Computed values

When KTlU2O6 in Fm-3m is calculated with r2SCAN meta-GGA, the magnetic moment is 0.00 μB per atom. When CoIn2 in Fddd is calculated with r2SCAN meta-GGA, the average volume per atom is 18.5 Å³/atom. Measurements on CoIn2 (Fddd) find a volume of 18.46 Å³/atom (diffraction).